Simulation summary

Within DFT-PBEsol, TaNi7 (space group Fm-3m) is found to have an a of 7.098 Å, a mass per unit volume of 10.99 g/cm³, an average nearest-neighbor distance ⟨dNN⟩ of 2.510 Å, a smallest first-neighbour distance of nickel of 2.510 Å and a longest Ni–neighbour distance in the first coordination sphere of 2.510 Å.
Within DFT-PBEsol, L21 TiCo2Al (+1% uniaxial strain along [001]) is found to have a mass per unit volume of 6.679 g/cm³, an average nearest-neighbor distance ⟨dNN⟩ of 2.497 Å, a smallest first-neighbour distance of titanium of 2.497 Å, a longest Ti–neighbour distance in the first coordination sphere of 2.497 Å and an average Poisson strain of -0.341 %.
cubic perovskite sodium niobate was studied in HISS (remark: doubtful), where its harmonic mean of the directional hole effective masses equals 1.403 m_e.
Al2GeSe (space group I-42d) was studied in optB88-vdW, where its volume equals 24.9 A^3/atom.
PdCu (space group Pmmn) was studied in DFT (LDA), where its Fermi velocity averaged over the Fermi surface equals 3.845 10⁵ m/s.
Within SevenNet-l3i5 (machine-learned potential), scheelite-type PWO (space group I41/a) (-0.5% uniaxial strain along [001]) is found to have an energy relative to the unstrained structure of 0.072 meV atom⁻¹ and an axial stress under uniaxial loading (tensile positive) of -0.282 GPa.
Ag8Ga (space group I4/mmm) was studied in DFT (LDA), where its DOS within ~0.2 eV of EF equals 0.299 states/eV per atom.
Within r2SCAN+rVV10, Ta2Sn3Te10 (space group P-3m1) is found to have a volume of 30.7 A^3/atom.
Within DFT-PBEsol, modified spinel zinc silicate is found to have a volume of 9.9 A^3/atom. Measurements on it find a volume of 9.90 Å³/atom (diffraction).
Mg2BeCd3Se6 (space group P3m1) was studied in B3LYP, where its calculated VBM–CBM gap equals 2.33 eV.
Within HSE06+D3(BJ), Hf3Ti2S5Se5 (space group Cm) (-2% biaxial strain in the (010) plane) is found to have a calculated direct band gap of 0.658 eV.
MnGe (manganese monogermanide) (space group P6/mmm) (spins alternating (0001) planes) was studied in AM05, where its DOS within ~0.4 eV of EF equals 0.923 states/eV per atom and its largest atomic spin magnetic moment equals 1.930 μB. In the lab, MnGe (B20, P213) shows an ordered moment of 1.81 μB (for Mn, neutron powder diffraction).